First-principles data

With DFT (PBEsol), we obtain for AgGa4AlSe8 [P-42m, #111] a volume of 24 Å³ per atom.
Calculations on ScTaN2O [Pmc21] with PET-OMat-S (machine-learned potential) (remark: without LO-TO splitting) yield a highest zone-center phonon frequency of 924 cm⁻¹.
With MACE-MPA-0 (machine-learned potential), we obtain for HfIn3N4 [Pm-3m, #221] a volume of 13 Å³ per atom.
With optB88-vdW, we obtain for YZrInGa [P4mm, #99] (on the lattice of ScZrInGa) (remark: doubtful) a mean Fermi velocity of 2.999 10⁵ m/s.
Calculations on Ag2SiSe3 [P21/c] with r2SCAN meta-GGA yield a volume of 24 Å³ per atom.
Calculations on Pb2CdSnTe4 [R3m, #160] with PET-OMat-S (machine-learned potential) yield a shear modulus (Hill average) of 10.92 GPa, a Young's modulus (Hill average) of 29.46 GPa, an elastic constant C11 of 49.18 GPa, an elastic constant C12 of 30.12 GPa, an elastic constant C13 of 23.99 GPa and an elastic constant C33 of 41.57 GPa.
Calculations on SrH4O2Cl2 [C2/m, #12] with r2SCAN meta-GGA yield a highest zone-centre vibration of the computed cell of 3617 cm⁻¹.
With DFT (PBEsol), we obtain for Sr2AgGa3 [Pmm2, #25] a formation energy of -0.4 eV per atom.
Calculations on ordered InP0.8Sb0.2 [Cm, #8] with MACE-MPA-0 (machine-learned potential) yield a shear modulus (Hill average) of 24.62 GPa, a Young's modulus (Hill average) of 65.02 GPa, a Poisson's ratio (Hill average) of 0.321, a Vickers hardness (empirical estimate) of 3.717 GPa, a longitudinal speed of sound in a polycrystal of 4.396 km/s and a transverse speed of sound in a polycrystal of 2.259 km/s.
With r2SCAN meta-GGA, we obtain for Zr2Cu2GeSiAs2 [P-4m2] a volume of 16 Å³ per atom.
In experiments on Ti (P63/mmc), the plasma energy is 2.52 eV (Drude fit by eye to infrared optical constants). With optB86b-vdW, we obtain for α-Ti [P63/mmc] a density of states within about 0.2 eV of the Fermi level of 1.148 states/eV per atom, a mean Fermi velocity of 2.674 10⁵ m/s, a Drude plasma energy (mean over directions) of 3.891 eV, a Drude plasma energy (in the basal plane) of 3.845 eV, a Drude plasma energy (along c) of 3.980 eV and a resistivity times mean free path, ρλ (mean over directions) of 11.59 10⁻¹⁶ Ω m².
Calculations on ordered Ge0.125Si0.875 [P-4m2, #115] (-4.5% uniaxial strain along [001]) with r2SCAN meta-GGA yield an energy relative to the unstrained cell of 16.66 meV/atom and a uniaxial stress, positive in tension of -5.545 GPa.
With DFT (PBEsol), we obtain for Li2TlPO4 [I-42m, #121] a lowest optical phonon at the zone centre (negative if imaginary) of 67.46 cm⁻¹, a mean electronic relative permittivity of 3.747, a long-wavelength refractive index (mean over directions) of 1.936 and a birefringence (extraordinary less ordinary index) of -0.018.
With DFT-LDA, we obtain for PdNiTe4 [P2/m, #10] (+2.25% shear strain between [001] and [010]) a theoretical band gap of 0.0 eV.
Calculations on bismuth tungstate (Bi2WO6) [Aea2, #41] (at 2 GPa) with r2SCAN meta-GGA (remark: doubtful: two programs disagree under PBEsol) yield a shortest distance from W to its first shell of neighbours of 1.795 Å.
Calculations on LuAl2Si2 [P-3m1, #164] with mBEEF yield a volume of 19 Å³ per atom.
Calculations on Mg2Al2S3Te2 [P-3m1, #164] with rev-vdW-DF2 yield a formation energy of -1.1 eV per atom.
Calculations on Zr4Nb4Al3Ga [Amm2, #38] with r2SCAN meta-GGA yield a volume of 19 Å³ per atom.
With rVV10, we obtain for SOI2 [P21/m, #11] (on the lattice of SOBr2) a theoretical band gap of 0.5 eV.
With r²SCAN+SOC, we obtain for ZnTl2SiP4 [I-42m, #121] a hole mass (harmonic mean over directions) of 0.154 m_e.
With DFT (PBEsol), we obtain for La2CuGa [Pmm2, #25] a density of 7.349 g/cm³, a mean distance to the nearest neighbour of 2.955 Å, a lattice constant a of 3.644 Å, a lattice constant b of 4.719 Å, a lattice constant c of 5.402 Å and a mean distance from the Ga site to its 12 nearest neighbours of 3.199 Å.
When unstrained AgInO2 (R-3m) is measured, the volume is 14.63 Å³/atom (diffraction). Calculations on delafossite silver indium oxide [R-3m, #166] (-2.4% uniaxial strain along [1-100]) with r2SCAN meta-GGA yield a volume of 15 Å³ per atom.
Calculations on Sc3AuIn2 [P4/mmm, #123] with HSE12 yield a volume of 21 Å³ per atom.
With SCAN, we obtain for MgGeSe2 [P-3m1, #164] a volume of 22 Å³ per atom.